{"formula": "francium cadmium hydride Fr₂CdH₄", "sg": "I4/mmm, #139", "case": "sheared by +5.4% between the [001] and [110] axes", "xc": "GGA-PBEsol", "remark": "without LO-TO splitting", "highest zone-center phonon [cm-1]": 1086}
{"formula": "Ge₅C", "sg": "P3m1, #156", "xc": "GGA-PBEsol", "lowest optical phonon at the zone centre (negative if imaginary) [cm⁻¹]": 55.98}
{"formula": "Sc₂RuCd₂ intermetallic", "sg": "I4/mmm, #139", "xc": "HSE", "remark": "without LO-TO splitting", "highest zone-center phonon [cm-1]": 299}
{"formula": "InGaSbP", "sg": "Cm, #8", "xc": "r²SCAN", "formation energy [eV/atom]": -0.27}
{"formula": "ordered LiMg₀.₅Zn₀.₅", "sg": "Fm3̄m, #225", "xc": "GGA-PBEsol", "formation energy [eV/atom]": -0.08}
{"formula": "hexagonal GeSb₄Te₇", "sg": "P3̄m1, #164", "case": "+2.4% axial strain in the [11̄00] direction", "xc": "r2SCAN+rVV10", "energy relative to the unstrained cell [meV/atom]": 3.455, "uniaxial stress, positive in tension [GPa]": 1.467}
{"formula": "ordered Al₀.₂₅Ga₀.₇₅P", "sg": "Amm2, #38", "xc": "r²SCAN", "highest zone-centre vibration of the computed cell [cm⁻¹]": 458.0, "energy of mixing from AlP and GaP in the P42/mnm structure [meV/atom]": 3.251}
{"formula": "AgCd₂BO₄", "sg": "I4̄2m, #121", "case": "with the lattice vectors of AgZn₂BO₄", "xc": "r²SCAN", "remark": "without LO-TO splitting", "highest zone-center phonon [cm-1]": 1051}
{"formula": "Pd2CuSn2", "sg": "P-3m1", "xc": "WC", "formation energy [eV/atom]": -0.33}
{"formula": "Sc₄N₂O₃", "sg": "C2/m, #12", "xc": "DD-RSH-CAM", "computed smallest direct gap [eV]": 3.935}
{"formula": "NbInSn", "sg": "Cmcm", "xc": "HSE", "density of states within about 0.2 eV of the Fermi level [states/eV per atom]": 0.249}
{"formula": "ordered Sn₀.₃Si₀.₇", "sg": "I4̄m2, #119", "case": "+3% axial strain in the [110] direction", "xc": "SevenNet-l3i5 (machine-learned potential)", "lowest optical phonon at the zone centre (negative if imaginary) [cm⁻¹]": 43.68}
{"formula": "Cd₄Zn₃S₆Se", "sg": "R3m, #160", "case": "under 1 GPa pressure", "xc": "r2SCAN+D3(BJ)", "volume [Å³/atom]": 22.5}
{"formula": "InGa₃Te₂Se₂", "sg": "R3m, #160", "case": "biaxial ε_∥ = +0.5%, (0001) plane", "xc": "PET-OMat-S+D3(BJ) (machine-learned potential)", "lowest optical phonon at the zone centre (negative if imaginary) [cm⁻¹]": 17.35}
{"formula": "ScAuGe", "sg": "F-43m", "case": "+0.8% uniaxial strain along [111]", "xc": "GGA-PBEsol", "volume [Å³/atom]": 19.8, "measured": "unstrained ScAuGe (P63mc): volume 18.34 Å³/atom (diffraction)"}
{"formula": "Zr3HfCN3", "sg": "I4mm", "xc": "r2SCAN+D3(BJ)", "density of states within about 0.2 eV of the Fermi level [states/eV per atom]": 0.262}
{"formula": "Cs2AuAs", "sg": "Cmcm", "case": "at 6 GPa", "xc": "r²SCAN", "lattice constant a [Å]": 10.46, "lattice constant b [Å]": 7.579, "lattice constant c [Å]": 6.081, "density [g/cm³]": 7.413, "mean distance to the nearest neighbour [Å]": 2.979, "shortest distance from As to its first shell of neighbours [Å]": 2.478}
{"formula": "MgCdZnSeS₂", "sg": "C2, #5", "xc": "r2SCAN-L", "remark": "doubtful: it includes the strain energy of another functional's geometry", "energy of mixing from MgCdZnS3 and MgCdZnSe3 in the Imm2 structure [meV/atom]": 1.582}
{"formula": "Al₂B₄As₃PSb₂", "sg": "Cm, #8", "xc": "HSE", "highest zone-centre vibration of the computed cell [cm⁻¹]": 687.8, "energy of mixing from AlB2P2Sb and AlB2As2Sb in the P3m1 structure [meV/atom]": -23.32}
{"formula": "Al2In2GaN5", "sg": "R-3m", "xc": "r²SCAN", "formation energy [eV/atom]": -0.45}
{"formula": "NiCu₂Ag₂ intermetallic", "sg": "Cm, #8", "xc": "WC", "computed band gap [eV]": 0.00}
{"formula": "wurtzite Si₀.₅Ge₀.₅", "sg": "P6₃mc, #186", "case": "biaxial ε_∥ = -1.2%, (0001) plane", "xc": "WC", "computed band gap [eV]": 0.30, "measured": "Si0.5Ge0.5 (alloy, amorphous): optical gap 1.43 eV (film, hydrogenated a-Si,Ge:H, about 50 at.% Ge, magnetron sputtered, Tauc plot)"}
{"formula": "LiBaSb", "sg": "P-6m2", "xc": "GGA-PBEsol", "formation energy [eV/atom]": -0.92}
{"formula": "Li6Au2IBr3", "sg": "C2", "xc": "PET-MAD-S 1.6+D3(BJ) (machine-learned potential)", "formation energy [eV/atom]": -1.23}